Simulation summary

Al5InP2As4 [Pm, #6] | DFT-HSE06 | calculated widest gap near the Fermi level: 1.669 eV | calculated gap between filled and empty levels: 1.669 eV
Cd3ZnS4 [P3m1], Mn substituting for Zn (site 1 of 2), 1 in 6 | DFT-HSE06 | calculated widest gap near the Fermi level: 2.273 eV | calculated gap between filled and empty levels: 2.273 eV | net spin moment of the cell: 5 μB | largest spin moment on one atom: 4.492 μB
cuprite (Cu2O), Cr-for-Cu substitution, substituted fraction x = 1/16 | CAM-B3LYP | calculated widest gap near the Fermi level: 3.880 eV | calculated gap between filled and empty levels: 3.880 eV | net spin moment of the cell: 5 μB | largest spin moment on one atom: 4.004 μB [experiment: undoped Cu2O (cuprite, Pn-3m): band gap = 2.1 eV]
ceria (CeO2) [Fm-3m], neutral O interstitial, 48-atom cell | DFT-HSE06 | calculated widest gap near the Fermi level: 3.421 eV | calculated gap between filled and empty levels: 3.421 eV [experiment: undoped CeO2 (fluorite, Fm-3m): band gap = 3.2 eV (single crystal, UV-visible absorption)]
Zn2SeTe [P3m1] | DFT-r2SCAN | calculated widest gap near the Fermi level: 1.006 eV | calculated gap between filled and empty levels: 1.006 eV [experiment: ZnSe0.5Te0.5 (alloy, F-43m): band gap = 2.3 eV]
Sn2ZrHfS8 [P2/m, #10] | r2SCAN0 | calculated widest gap near the Fermi level: 1.669 eV | calculated gap between filled and empty levels: 1.669 eV
SnPdSe4, two-dimensional structure | HSEsol | calculated widest gap near the Fermi level: 1.186 eV | calculated gap between filled and empty levels: 1.186 eV
Al6P5Sb [C2, #5], S-for-Sb substitution, substituted fraction x = 1/4 | DFT-HSE06 | calculated widest gap near the Fermi level: 1.579 eV | calculated gap between filled and empty levels: 0.000 eV
IrTiLiSi [F-43m, #216], neutral Li-site vacancy, cell size N_atoms = 64 | DFT-HSE06 | calculated widest gap near the Fermi level: 1.797 eV | calculated gap between filled and empty levels: 0.000 eV
Al3GaPAs3 [Amm2, #38], neutral Al-site vacancy (next to 3 As and 1 P), cell size N_atoms = 64 | DFT (LDA) | calculated widest gap near the Fermi level: 0.904 eV | calculated gap between filled and empty levels: 0.000 eV
GaAs | DFT-HSE06 | calculated widest gap near the Fermi level: 1.361 eV | calculated gap between filled and empty levels: 1.361 eV [experiment: band gap = 1.43 eV (zincblende)]
orthorhombic TaLaO4, Au-for-Ta substitution, substituted fraction x = 1/4 | DFT (LDA) | calculated widest gap near the Fermi level: 1.457 eV | calculated gap between filled and empty levels: 1.457 eV
Zn5Cd2MgO8 [Pm, #6], neutral O-site vacancy (site 3 of 8), cell size N_atoms = 32 | DD-r2SCANH | calculated widest gap near the Fermi level: 2.803 eV | calculated gap between filled and empty levels: 2.803 eV
Ga3P2As [Pmn2_1, #31] | PBEsol+D3(BJ) | calculated widest gap near the Fermi level: 1.155 eV | calculated gap between filled and empty levels: 1.155 eV
TiZr3O8 [Cmmm, #65] | DD-RSH-CAM | calculated widest gap near the Fermi level: 5.364 eV | calculated gap between filled and empty levels: 5.364 eV
Cu3AsS4 [Pmn21] | r2SCAN+rVV10 | calculated widest gap near the Fermi level: 0.952 eV | calculated gap between filled and empty levels: 0.179 eV [experiment: band gap = 1.28 eV (enargite)]